With OFR2, we obtain for ScInPbBr6 (P312) an enthalpy of formation of -1.4 eV atom⁻¹.
With MACE-MPA-0+D3(BJ) (machine-learned potential), we obtain for K2LuAlO4 (P2/m) a Hill shear modulus of 60.22 GPa, a Young's modulus E in the Hill approximation of 151.8 GPa, a Voigt-Reuss-Hill Poisson ratio ν<sub>VRH</sub> of 0.260, an isotropic aggregate V<sub>P</sub> of 5.883 km s⁻¹, a transverse wave speed c<sub>T</sub> in a polycrystalline solid of 3.349 km s⁻¹ and a Debye temperature from elastic wave velocities of 467.7 K.
Calculations on PdTiB (P-3m1, no. 164) with MACE-MPA-0 (machine-learned potential) yield an enthalpy of formation of -0.7 eV atom⁻¹.
Calculations on Cu<sub>2</sub>NiLa (R3m, no. 160) with GGA-PBEsol yield a stiffness matrix element C13 of 55.05 GPa, a stiffness matrix element C33 of 139.0 GPa, a stiffness matrix element C44 of 18.75 GPa, a Voigt-Reuss-Hill Poisson ratio ν<sub>VRH</sub> of 0.347, an isotropic aggregate V<sub>P</sub> of 4.144 km s⁻¹ and a transverse wave speed c<sub>T</sub> in a polycrystalline solid of 2.007 km s⁻¹.
With HSE, we obtain for Zn<sub>4</sub>BeSe<sub>3</sub>Te<sub>2</sub> (Imm2, no. 44) a calculated energy gap of 2.2 eV.
Calculations on BiZn<sub>2</sub>Sr<sub>2</sub>SbF<sub>2</sub> (P4mm, no. 99) (in the Ba<sub>2</sub>Zn<sub>2</sub>BiSbF<sub>2</sub> lattice) with PET-MAD-S 1.6 (machine-learned potential) yield a lowest optical-branch frequency at the BZ center (negative for an imaginary mode) of 42.43 cm⁻¹.
Calculations on Pt<sub>3</sub>TiZr<sub>2</sub>GeSi<sub>2</sub> (Imm2, no. 44) (shear strain of +2.25% between the [010] and [001] directions) with r²SCAN yield a strain energy E<sub>s</sub> of 2.422 meV atom⁻¹ and a τ<sub>shear</sub> of 1.866 GPa.
Calculations on VCo (Pm-3m, no. 221) with r²SCAN yield an enthalpy of formation of -0.2 eV atom⁻¹.
Calculations on Mg3PtAl3Ge2 (P-62m) with r²SCAN+rVV10 yield an average DOS within approximately ±0.2 eV of the Fermi level of 0.187 states/eV per atom.
With GGA-PBEsol, we obtain for InPdMg<sub>5</sub> (P4/mmm, no. 123) an enthalpy of formation of -0.3 eV atom⁻¹.
With GGA-PBEsol, we obtain for L12 LaPb3 (Pm-3m) a volume of 29 A^3/atom. Experimentally, it has a volume of 30.16 Å³/atom (diffraction).
With LDA, we obtain for BaLiN (P4<sub>2</sub>/mmc, no. 131) (in the LiSrN lattice) an average DOS within approximately ±0.2 eV of the Fermi level of 0.105 states/eV per atom.